Computed values

At the r2SCAN level, a neutral gallium-on-nickel antisite defect (13-fold site) in YNi4GaAl2 [R-3m] (calculated in a cell of 32 atoms) (remark: doubtful: the average over energy may be far from the value at the Fermi level itself, and can even change the other way) shows a mean density of states in a window of roughly ±0.4 eV centred on EF of 0.463 states/eV per atom.

At the HSE06 level, β-Mn-type Mo3Al2C shows a mean density of states in a window of roughly ±0.4 eV centred on EF of 0.488 states/eV per atom.

According to optPBE-vdW, indium replacing aluminum (site 2 of 2) in D022 niobium trialuminide [I4/mmm] (In doping level: 2.08%) has a mean density of states in a window of roughly ±0.4 eV centred on EF of 0.180 states/eV per atom.

At the r2SCAN level, a neutral lead-site vacancy in Y5NiPb3 [P6_3/mcm] (calculated in a cell of 36 atoms) shows a mean density of states in a window of roughly ±0.4 eV centred on EF of 0.711 states/eV per atom.

At the HSE03 level, lead replacing aluminum in LaYAgAl [P4mm] (1 out of 8) shows a mean density of states in a window of roughly ±0.4 eV centred on EF of 0.587 states/eV per atom.

According to HISS, a neutral Ga vacancy (next to 4 Fe and 6 Ga) in ZrFe5Ga7 [C2] (26-atom cell) has a mean density of states in a window of roughly ±0.4 eV centred on EF of 0.275 states/eV per atom, a spin polarization ratio near the Fermi energy of -15.83 %, a total spin magnetic moment of the cell of 26.06 μB and a largest on-site spin moment of 3.080 μB.

According to PBEsol, In6Al2N4As3P [Cm] has a mean density of states in a window of roughly ±0.4 eV centred on EF of 0.086 states/eV per atom and a ΔH_mix relative to In3AlN2As2 (Pm) and In3AlN2P2 (Pm) of 1.101 meV atom⁻¹.

According to r2SCAN+SOC, a neutral Pd vacancy (site 2 of 5) in ScPd14Zn [P4/mmm] (32-atom cell) has a mean density of states in a window of roughly ±0.4 eV centred on EF of 1.006 states/eV per atom.

According to TM, molybdenum replacing tantalum (site 3 of 3) in VTaC2 [P3] (1 out of 9) has a mean density of states in a window of roughly ±0.4 eV centred on EF of 0.482 states/eV per atom.

At the BEEF-vdW level, MgIr2In [Fm-3m] shows a mean density of states in a window of roughly ±0.4 eV centred on EF of 0.374 states/eV per atom.

According to r2SCAN, nickel replacing platinum (4-fold site) in Ca2Pt3AlSi4 [C222] (1 out of 9) has a mean density of states in a window of roughly ±0.4 eV centred on EF of 0.347 states/eV per atom.

According to PBEsol, Sc4Pd2AuGa [R-3m] has a mean density of states in a window of roughly ±0.4 eV centred on EF of 0.747 states/eV per atom.

At the HSE12s level, Ga8Ge [C2/m] shows a mean density of states in a window of roughly ±0.4 eV centred on EF of 0.359 states/eV per atom.

According to PBEsol, a neutral tellurium-on-platinum antisite defect (next to 4 Se and 2 Te) in a sheet of Pt3TaTeSe7 (calculated in a cell of 36 atoms) has a mean density of states in a window of roughly ±0.4 eV centred on EF of 0.397 states/eV per atom.

At the PBEsol+D3(BJ) level, Cu2GeTe3 [Fdd2] shows a mean density of states in a window of roughly ±0.4 eV centred on EF of 0.269 states/eV per atom.

According to TM, a neutral Zn vacancy (next to 4 Rh, 3 Si and 4 Zn) in MgRh2Zn3Si2 [P3m1] (32-atom cell) has a mean density of states in a window of roughly ±0.4 eV centred on EF of 0.326 states/eV per atom.

According to PBEsol, a neutral silicon-site vacancy in neptunium disilicide [C2/c] (calculated in a cell of 24 atoms) has a mean density of states in a window of roughly ±0.4 eV centred on EF of 2.003 states/eV per atom, a total spin magnetic moment of the cell of 0.045 μB and a largest on-site spin moment of 3.269 μB.

According to PBEsol, a neutral silicon-site vacancy (14-fold site) in TiTaNi2Si2 [Amm2] (calculated in a cell of 24 atoms) has a mean density of states in a window of roughly ±0.4 eV centred on EF of 0.669 states/eV per atom.

At the r2SCAN level, Ta8PdIr23 [P4/mmm] shows a mean density of states in a window of roughly ±0.4 eV centred on EF of 0.348 states/eV per atom.

At the HISS level, Hf3Ta2S5Se5 [P3m1] shows a mean density of states in a window of roughly ±0.4 eV centred on EF of 0.256 states/eV per atom.

According to r2SCAN, a neutral carbon self-interstitial in Zr6CN2 [P-31m] (calculated in a cell of 27 atoms) has a mean density of states in a window of roughly ±0.4 eV centred on EF of 0.585 states/eV per atom.

At the r2SCAN+rVV10 level, indium replacing vanadium in corundum-type vanadium sesquioxide (1 out of 16) shows a mean density of states in a window of roughly ±0.4 eV centred on EF of 0.435 states/eV per atom, a spin polarization ratio near the Fermi energy of 99.36 %, a total spin magnetic moment of the cell of 30 μB and a largest on-site spin moment of 1.702 μB.

According to PBEsol, nickel replacing palladium (next to 4 In, 6 Pd and 4 Zn) in Pd3ZnIn2 [P4/mmm] (1 out of 12) has a mean density of states in a window of roughly ±0.4 eV centred on EF of 0.390 states/eV per atom.

At the LDA level, D03 triiron silicide shows a mean density of states in a window of roughly ±0.4 eV centred on EF of 1.036 states/eV per atom, a spin polarization ratio near the Fermi energy of 14.09 % and a largest on-site spin moment of 2.423 μB. Experimentally, Fe3Si (Fm-3m) has an ordered moment of 1.35 μB (DO3 ordered, for Fe, polarized neutron diffraction).